DFT results

HISS run on Mg8Ag6AlIn [I4/mmm, tetragonal] finished: V/N = 19.2 Å^3/atom
mBEEF run on CdZrF6 [R-3, rhombohedral] finished: V/N = 18.1 Å^3/atom
WC run on cubic TiS2 [Fd-3m, cubic] finished: V/N = 18.6 Å^3/atom; vs expt.: TiS2 (C2/m): volume = 39.12 Å³/atom (diffraction)
DFT-LDA run on BaMgNH [P63mc, hexagonal] finished: V/N = 16.9 Å^3/atom
MACE-MPA-0 (machine-learned potential) run on InZrN2 [P4/mmm, tetragonal] finished: V/N = 12.8 Å^3/atom
DFT (PBEsol) run on IrNTe [P21/c, monoclinic] finished: V/N = 15.3 Å^3/atom
DFT (PBEsol) run on Co7Al [Fm-3m, cubic], +0.8% equibiaxial strain in (001) finished: V/N = 10.8 Å^3/atom
r2SCAN+D3(BJ) run on C14H4Br10 [P-1, triclinic], at p = 3 GPa finished: V/N = 15.1 Å^3/atom; vs expt.: C14H4Br10 (P-1) at ambient pressure: volume = 17.65 Å³/atom (273 K, diffraction)
rVV10 run on CH7N7O4 [Pc], -1% biaxial strain in the (001) plane finished: V/N = 9.0 Å^3/atom; vs expt.: unstrained CH7N7O4 (Pc): volume = 9.59 Å³/atom (293 K, diffraction)
MACE-MPA-0 (machine-learned potential) run on CrPb [P21, monoclinic] (remark: doubtful) finished: V/N = 22.0 Å^3/atom
DFT (PBEsol) run on Zr3Ni4Si3Ge [Imm2, orthorhombic], -3% equibiaxial strain in (001) finished: V/N = 13.6 Å^3/atom
SevenNet-0 (machine-learned potential) run on Cs2AlInC4O12 [P-1, triclinic] finished: V/N = 15.0 Å^3/atom
rSCAN run on Cs2NaScCl6 double perovskite, +1% equibiaxial strain in (001) finished: V/N = 29.1 Å^3/atom
DFT (PBEsol) run on Cs2Ag2ZrSe4 [C222, orthorhombic] finished: V/N = 30.5 Å^3/atom
PET-OMat-S (machine-learned potential) run on MgHgSeTe [Pmm2] finished: V/N = 32.1 Å^3/atom
DFT (PBEsol) run on Ni5In [Cmmm, orthorhombic], magnetic ordering: ferromagnetic finished: V/N = 11.8 Å^3/atom